DFT results

According to r2SCAN+D3(BJ), monoclinic bismuth selenide iodide (P2_1/m) ((100) plane strained biaxially by +0.5%) has a lattice constant a of 6.758 Å, a lattice constant b of 4.247 Å, a lattice constant c of 7.564 Å, a density of 6.352 g/cm³, a mean distance to the nearest neighbour of 2.950 Å and a shortest distance from I to its first shell of neighbours of 3.244 Å. Experiment gives unstrained BiSeI (Pnma) a density of 7.16 g/cm³ (298 K, X-ray).

At the HSE level, tetragonal Si3Ge7 (I-4m2) shows a lattice constant a of 3.960 Å, a lattice constant c of 27.94 Å, a density of 4.493 g/cm³, a mean distance to the nearest neighbour of 2.417 Å, a shortest distance from Si to its first shell of neighbours of 2.379 Å and a longest distance from Si to its first shell of neighbours of 2.409 Å.

According to r2SCAN+D3(BJ), monoclinic C8H7NO2 (P2_1) (remark: doubtful: two programs disagree under rVV10) has a lattice constant a of 4.198 Å.

According to HSE06+D3, rhombohedral C6F15P (R-3) (at 3 GPa) has a lattice constant a of 12.91 Å, a lattice constant c of 10.03 Å, a density of 2.668 g/cm³, a mean distance to the nearest neighbour of 1.362 Å, a shortest distance from C to its first shell of neighbours of 1.326 Å and a longest distance from C to its first shell of neighbours of 1.353 Å. Experimentally, C6F15P (R-3) at ambient pressure has a = 13.459, c = 10.811 Å (100 K, diffraction).

At the r2SCAN+D3(BJ) level, C18H10S4 (P-1) (at 2 GPa) shows a lattice constant a of 6.803 Å, a lattice constant b of 7.072 Å, a lattice constant c of 7.935 Å, a density of 1.732 g/cm³, a mean distance to the nearest neighbour of 1.237 Å and a shortest distance from S to its first shell of neighbours of 1.643 Å.

At the rVV10 level, triclinic C24H10F24N10Rh2 (P-1) (at 0.5 GPa) shows a lattice constant a of 9.195 Å, a lattice constant c of 10.45 Å, a density of 2.249 g/cm³, a mean distance to the nearest neighbour of 1.308 Å, a shortest distance from N to its first shell of neighbours of 1.156 Å and a longest distance from N to its first shell of neighbours of 1.358 Å. Measurements on C24H10F24N10Rh2 (P-1) find a = 9.359, b = 9.434, c = 10.913 Å (100 K, X-ray diffraction, on the paper's own axes).

According to GGA-PBEsol, tetragonal Rh3Ga (I4/mmm) has a lattice constant a of 3.840 Å, a lattice constant c of 7.421 Å, a density of 11.48 g/cm³ and a mean distance to the nearest neighbour of 2.670 Å.

At the r2SCAN+D3(BJ) level, triclinic C4H10Br2CuN10 (P-1) shows a lattice constant a of 5.169 Å, a lattice constant b of 6.413 Å, a lattice constant c of 9.029 Å, a density of 2.436 g/cm³, a mean distance to the nearest neighbour of 1.291 Å and a shortest distance from H to its first shell of neighbours of 1.017 Å. Measurements on it find a = 5.222, b = 6.508, c = 9.117 Å (295 K, X-ray powder diffraction, on the paper's own axes).

According to HSE06+D3, cubic xenon (Im-3m) has a lattice constant a of 5.262 Å, a density of 2.993 g/cm³, a mean distance to the nearest neighbour of 4.557 Å, a shortest distance from Xe to its first shell of neighbours of 4.557 Å and a longest distance from Xe to its first shell of neighbours of 4.557 Å. In the lab, Xe (solid, Fm-3m) shows a density of 3.78 g/cm³ (solid, cryogenic).

According to r²SCAN, tetragonal KAu2P (I-42d) ((001) plane strained biaxially by -0.75%) has a lattice constant a of 5.750 Å, a lattice constant c of 14.65 Å, a density of 6.364 g/cm³, a mean distance to the nearest neighbour of 2.641 Å, a shortest distance from K to its first shell of neighbours of 3.559 Å and a longest distance from K to its first shell of neighbours of 4.066 Å.

At the r²SCAN level, monoclinic CoTi2S4 (C2/m) (at 4 GPa) shows a lattice constant a of 12.33 Å, a lattice constant b of 3.329 Å, a lattice constant c of 5.756 Å, a density of 4.469 g/cm³, a mean distance to the nearest neighbour of 2.314 Å and a shortest distance from Ti to its first shell of neighbours of 2.383 Å. In experiments on CoTi2S4 (C2/m), b = 3.404 Å (neutron powder diffraction, on the paper's own axes).

According to GGA-PBEsol, PtF4 (I41md) has a lattice constant a of 6.656 Å, a lattice constant c of 5.848 Å, a density of 6.950 g/cm³, a mean distance to the nearest neighbour of 1.908 Å, a shortest distance from F to its first shell of neighbours of 1.869 Å and a longest distance from F to its first shell of neighbours of 2.038 Å. In experiments on PtF4 (Fdd2), the density is 7.08 g/cm³.

At the r²SCAN level, B19 TiPd (Pmma) (-1% uniaxial strain along [001]) shows a lattice constant a of 4.585 Å, a lattice constant b of 2.781 Å, a lattice constant c of 4.826 Å, a density of 8.327 g/cm³, a mean distance to the nearest neighbour of 2.720 Å and a shortest distance from Ti to its first shell of neighbours of 2.720 Å. In experiments on TiPd (Pmma), a = 4.55 Å (powder, X-ray diffraction, on the paper's own axes).

At the rev-vdW-DF2 level, trigonal VSn3Se8 (P-3m1) shows a lattice constant a of 3.788 Å, a lattice constant c of 23.84 Å, a density of 5.825 g/cm³ and a mean distance to the nearest neighbour of 2.687 Å.

At the GGA-PBEsol level, tetragonal Hf2Ti3CN4 (I4mm) ((110) plane strained biaxially by -1%) shows a lattice constant a of 3.074 Å, a lattice constant c of 21.62 Å, a density of 9.243 g/cm³, a mean distance to the nearest neighbour of 2.093 Å, a shortest distance from C to its first shell of neighbours of 2.073 Å and a longest distance from C to its first shell of neighbours of 2.189 Å.

At the HSE level, orthorhombic ScBiO4 (Cmmm) (at 2 GPa) shows a lattice constant a of 6.682 Å, a lattice constant b of 6.940 Å, a lattice constant c of 3.256 Å, a density of 6.991 g/cm³, a mean distance to the nearest neighbour of 2.070 Å and a shortest distance from O to its first shell of neighbours of 2.035 Å.

According to r2SCAN+rVV10, monoclinic Ge2ZrF8 (C2/m) (+0.5% strain applied along the [010] axis) has a lattice constant a of 9.179 Å, a lattice constant b of 7.285 Å, a lattice constant c of 5.054 Å, a density of 3.944 g/cm³, a mean distance to the nearest neighbour of 1.962 Å and a shortest distance from Zr to its first shell of neighbours of 2.017 Å.

At the r²SCAN level, monoclinic Ca8Ni3Pt (Pm) (-2.4% strain applied along the [001] axis) shows a lattice constant a of 6.000 Å, a lattice constant b of 4.067 Å, a lattice constant c of 14.22 Å, a density of 3.310 g/cm³, a mean distance to the nearest neighbour of 2.743 Å and a shortest distance from Ni to its first shell of neighbours of 2.357 Å.

At the r2SCAN+rVV10 level, InSbSSe2 (P3m1) shows a lattice constant a of 3.950 Å, a lattice constant c of 9.415 Å, a density of 5.568 g/cm³ and a mean distance to the nearest neighbour of 2.731 Å.

At the HSE level, monoclinic Mg3Al2P4 (C2/c) (at 3 GPa) shows a lattice constant a of 11.93 Å, a lattice constant b of 8.535 Å, a lattice constant c of 6.667 Å, a density of 2.455 g/cm³, a mean distance to the nearest neighbour of 2.411 Å and a shortest distance from Al to its first shell of neighbours of 2.325 Å.

According to r²SCAN, Ti7W5 (Cmmm) (-1.5% biaxial strain in the (001) plane) has a lattice constant a of 6.340 Å, a lattice constant b of 18.85 Å, a lattice constant c of 3.247 Å, a density of 10.74 g/cm³, a mean distance to the nearest neighbour of 2.713 Å and a shortest distance from Ti to its first shell of neighbours of 2.676 Å.

At the r²SCAN level, Ti3Mo4 (I4/mmm) shows a lattice constant a of 3.142 Å, a lattice constant c of 22.65 Å, a density of 7.834 g/cm³, a mean distance to the nearest neighbour of 2.703 Å, a shortest distance from Mo to its first shell of neighbours of 2.674 Å and a longest distance from Mo to its first shell of neighbours of 3.319 Å.

At the GGA-PBEsol level, hexagonal Fe3InSn2 (P6/mmm) (at 8 GPa) shows a lattice constant a of 5.146 Å, a lattice constant c of 4.256 Å, a density of 8.842 g/cm³, a mean distance to the nearest neighbour of 2.581 Å, a shortest distance from In to its first shell of neighbours of 2.573 Å and a longest distance from In to its first shell of neighbours of 2.573 Å.

At the r²SCAN level, MgLuPd4In2 (R-3m) shows a lattice constant a of 4.649 Å, a lattice constant c of 22.61 Å, a density of 10.06 g/cm³, a mean distance to the nearest neighbour of 2.774 Å, a shortest distance from Pd to its first shell of neighbours of 2.758 Å and a longest distance from Pd to its first shell of neighbours of 3.359 Å.

At the r²SCAN level, orthorhombic Al2SiO5 (Pnnm) (at 8 GPa) shows a lattice constant a of 7.622 Å, a lattice constant b of 7.781 Å, a lattice constant c of 5.501 Å, a density of 3.299 g/cm³, a mean distance to the nearest neighbour of 1.686 Å and a shortest distance from Al to its first shell of neighbours of 1.791 Å. When Al2SiO5 (Pnnm) is measured, a = 7.799, b = 7.905, c = 5.559 Å (295 K, diffraction, on the paper's own axes). When Al2SiO5 (andalusite, Pnnm) at ambient pressure is measured, the density is 3145 kg/m³ (single crystal).

According to GGA-PBEsol, tetragonal CoPt2 (I4/mmm) ((001) plane strained biaxially by +2%) has a lattice constant a of 2.745 Å, a lattice constant c of 11.04 Å, a density of 17.93 g/cm³, a mean distance to the nearest neighbour of 2.600 Å, a shortest distance from Co to its first shell of neighbours of 2.600 Å and a longest distance from Co to its first shell of neighbours of 2.745 Å.

At the r²SCAN level, tetragonal HfZr3O8 (P-4m2) shows a lattice constant a of 3.592 Å, a lattice constant c of 10.43 Å, a density of 7.160 g/cm³ and a mean distance to the nearest neighbour of 2.070 Å.

At the HSE06+D3 level, triclinic C4H5N3O2 (P1) shows a lattice constant a of 4.000 Å, a lattice constant b of 5.689 Å, a lattice constant c of 6.087 Å, a density of 1.577 g/cm³, a mean distance to the nearest neighbour of 1.169 Å and a shortest distance from N to its first shell of neighbours of 1.227 Å. As measured, it has a = 3.898, b = 5.723, c = 6.267 Å (single crystal, 104.8 K, single-crystal X-ray diffraction, on the paper's own axes).

According to r²SCAN, orthorhombic BaHfSe3 (Amm2) has a lattice constant a of 5.211 Å, a lattice constant b of 7.375 Å, a lattice constant c of 7.379 Å, a density of 6.474 g/cm³ and a mean distance to the nearest neighbour of 2.787 Å.

At the GGA-PBEsol level, rhombohedral TlTaF6 (R-3) shows a lattice constant a of 6.166 Å, a lattice constant c of 16.68 Å, a density of 4.530 g/cm³ and a mean distance to the nearest neighbour of 2.022 Å.

According to r²SCAN, orthorhombic Ta11Cr (Cmmm) has a lattice constant a of 4.635 Å, a lattice constant b of 13.87 Å, a lattice constant c of 6.558 Å, a density of 16.08 g/cm³, a mean distance to the nearest neighbour of 2.788 Å and a shortest distance from Cr to its first shell of neighbours of 2.742 Å.

At the r²SCAN level, orthorhombic InGa3Al2N6 (C222) shows a lattice constant a of 4.539 Å, a lattice constant b of 13.61 Å, a lattice constant c of 4.536 Å, a density of 5.477 g/cm³, a mean distance to the nearest neighbour of 1.935 Å and a shortest distance from N to its first shell of neighbours of 1.901 Å.